Computed values

compound	symmetry	system	theory	result	experiment
In4P2NSb	Pmm2, no. 25	-	PBEsol	elastic Debye temperature 256.6 K	-
AlB2-type CrB2	P6/mmm, no. 191	ε_biax = +1% in the (0001) plane	vdW-DF2	calculated band gap 0.00 eV	unstrained CrB2 (P6/mmm): band gap = 0 eV (a metal, no gap)
MgSbTe2I	C2/m, no. 12	-	PET-OMAD-S (machine-learned potential)	bulk modulus 23 GPa	-
PtCo3Fe	P21/m, no. 11	ε_biax = +1.5% in the (001) plane	PBEsol	net moment 1.60 μB/atom	-
Cu3PSe4	Pmn21	-1% biaxial strain in the (001) plane	r2SCAN	longest distance from Cu to its first shell of neighbours 2.420 Å; strain normal to the (001) plane 0.594 %	-
Pt3SeS3Te2	P3m1, no. 156	-	r2SCAN+D3(BJ)	volume 20.7 Å³/atom	-
Pt2NbLi	P4/mmm, no. 123	ε_biax = -1% in the (001) plane	SevenNet-0 (machine-learned potential)	volume 15.3 Å³/atom	-
Ru2As2TeSe	P-1, no. 2	-	r2SCAN	mean electron mass 0.83 m_e	-
SnAlBa2As	P21/m, no. 11	-	PBEsol	energy of formation -0.75 eV/atom	-
pre-perovskite TiPbO3	-	external pressure of 5 GPa	PBEsol	mean electron mass 1.02 m_e	-
Pd4Pt2TiZr	P4/mmm, no. 123	-	TM	reflectance at 589 nm 64.12 %; refractive index at 589 nm 5.095; extinction coefficient at 589 nm 4.433; refractive index at 193 nm 1.130; extinction coefficient at 193 nm 1.980	-
seifertite (SiO2)	Pbcn	-	HSE06	elastic Debye temperature 1236 K	SiO2 (α-quartz, P3121): Debye temperature = 570 K (298 K, from elastic constants)